Simulation summary

Formula  Symmetry  lab value  Theory  Result
Co1 P2 Pa2  #194  -  r2SCAN meta-GGA  shear modulus μ 73.1 GPa; Young's modulus 190 GPa
Eu2 Ga1 Si3  #164  -  r2SCAN meta-GGA  maximum atomic magnetic moment μ_max 6.76 μB; saturation magnetisation μ_0M_s 0.00 T; absolute DOS spin polarization at E_F 1 %; energy advantage of parallel spin alignment over the best alternative arrangement -23 meV per magnetic atom
Mg1 O3 V1  #12  Mg1 O3 V1 (Cmmm): volume = 13.88 Å³/atom (diffraction)  the learned potential PET-OMATPES, at its own relaxed structure and not DFT's  V_0 (MLIP-relaxed structure) 12.89 Å³/atom; E_f (MLIP energies, MLIP-relaxed geometries) -2.730 eV atom⁻¹; ΔE_MLIP vs. competing phases (all phases MLIP-relaxed) 42 meV/atom
Ho1 I1 K2 O6  #225  -  DFT (PBE)  density ρ 5.42 g/cm3